DFT results

Q: What does GGA-PBEsol give for P1 Sc1 (P6_3/mmc)?
A: The average volume per atom is 22.4 Å^3/atom.
Experimentally, P1 Sc1 (Fm-3m) has a volume of 18.74 Å³/atom (diffraction).

Task: estimate the PET-OMAD-S (machine-learned potential) result for Ga2CS (P3m1).
Answer: average volume per atom 15.8 Å^3/atom

Task: estimate the GGA-PBE result for Ga1 In1 O3 (R3c).
Answer: average volume per atom 11.4 Å^3/atom
Experiment gives Ga1 In1 O3 (P63/mmc) a volume of 11.42 Å³/atom (diffraction).

Task: estimate the GGA-PBE result for Ag6 Sb1 Sn1 (Pmm2) (+3% biaxial strain in the (001) plane).
Answer: average volume per atom 20.5 Å^3/atom

Q: What does GGA-PBEsol give for Au1 Co1 In5 Sn1 (P4mm) (at 1.5 GPa)?
A: The average volume per atom is 20.9 Å^3/atom.

Q: What does revTPSS give for Ge1 Hf1 O4 (P-42_1m) (+1.2% biaxial strain in the (001) plane)?
A: The average volume per atom is 11.3 Å^3/atom.
Experiment gives unstrained Ge1 Hf1 O4 (I41/a) a volume of 10.34 Å³/atom (diffraction).

Q: What does PET-OMat-S (machine-learned potential) give for β-brass (CuZn) (Pm-3m)?
A: The average volume per atom is 13.0 Å^3/atom.
Measurements on CuZn (Pm-3m) find a volume of 12.77 Å³/atom (diffraction).

Task: estimate the r²SCAN result for spinel CoNi2S4 (Fd-3m).
Answer: average volume per atom 14.5 Å^3/atom

Q: What does GGA-PBEsol give for CoAl (R-3m)?
A: The average volume per atom is 11.9 Å^3/atom.

Task: estimate the rigid-ion Morse (force field) result for Ge2 O6 Sn1 (C222).
Answer: average volume per atom 19.2 Å^3/atom

Task: estimate the r²SCAN result for Al2O3 (Pna21).
Answer: average volume per atom 9.0 Å^3/atom
When it is measured, the volume is 9.03 Å³/atom (diffraction).

Q: What does GGA-PBEsol give for Cr2 Se3 (R-3)?
A: The average volume per atom is 18.4 Å^3/atom.
Experiment gives it a volume of 19.49 Å³/atom (diffraction).